First-principles data

Compound & Space group & Case & Theory & Work function [eV] & measured \\
\hline
Sr$_{2}$Ga & Pnma & (210) surface & DFT (PBEsol) & 2.77 & - \\
ThCr2Si2-type ScCo$_{2}$Si$_{2}$ & - & (103) surface, ISPIN = 1 & r2SCAN meta-GGA & 4.46 & - \\
ZrSi2-type hafnium disilicide & - & (001) surface & r2SCAN meta-GGA & 4.37 & HfSi2 (Cmcm): work function 4.51 eV (298 K) \\
FeCoP & Pnma & (210) surface & r2SCAN meta-GGA & 4.75 & - \\
CaMg$_{4}$Zn & Pmma & (001) surface & r2SCAN meta-GGA & 3.07 & - \\
LiRu$_{2}$Si & Fm$\bar{3}$m & (331) surface & r2SCAN meta-GGA & 3.75 & - \\
Ag$_{3}$ZnIn & P$\bar{1}$ & (11$\bar{2}$) surface & r2SCAN meta-GGA & 4.34 & - \\
Cr$_{5}$Si & Cmmm & (100) surface & r2SCAN meta-GGA & 4.83 & - \\
Ag2MoCl6 & R-3 & (10-14) surface & r2SCAN+rVV10 & 6.38 & - \\
FeSi-type manganese monosilicide & - & (110) surface & r2SCAN+rVV10 & 4.98 & - \\
CoAl6 & Cmcm & (110) surface, no spin & r2SCAN meta-GGA & 4.38 & - \\
Pa$_{3}$Ru$_{7}$P$_{4}$ & C2/m & (112) surface & r2SCAN meta-GGA & 4.00 & - \\
fcc rhodium & - & (100) surface & r2SCAN meta-GGA & 5.10 & work function 5.11 eV ((100) face) \\
RhCu8 & I4/mmm & (110) surface & r2SCAN meta-GGA & 4.56 & - \\
Y$_{3}$Te$_{2}$ & Pnma & (100) surface & r2SCAN meta-GGA & 3.39 & - \\
Ta$_{2}$BC & Cmcm & (101) surface & r2SCAN meta-GGA & 3.98 & - \\
InSbS$_{2}$ & R$\bar{3}$m & (01$\bar{1}$2) surface & r2SCAN+rVV10 & 4.45 & - \\
MnCo$_{3}$Ga$_{4}$ & P4/mmm & (104) surface & r2SCAN meta-GGA & 4.59 & - \\
Ti$_{3}$Ru$_{4}$Si & R$\bar{3}$m & (11$\bar{2}$3) surface & r2SCAN meta-GGA & 4.13 & - \\
Ta$_{3}$NbB & Cmcm & (041) surface & r2SCAN+rVV10 & 4.13 & - \\
Sc$_{3}$AgS & Pnma & (110) surface & r2SCAN meta-GGA & 3.29 & - \\
ScTaN$_{2}$ & P6$_{3}$/mmc & (10$\bar{1}$0) surface & r2SCAN meta-GGA & 3.36 & - \\
ordered TbSe$_{0.5}$S$_{0.5}$ & I4$_{1}$/amd & (001) surface & r2SCAN meta-GGA & 2.45 & - \\
SrAu$_{2}$Sb$_{2}$ & P2$_{1}$/m & (110) surface & r2SCAN+rVV10 & 3.90 & - \\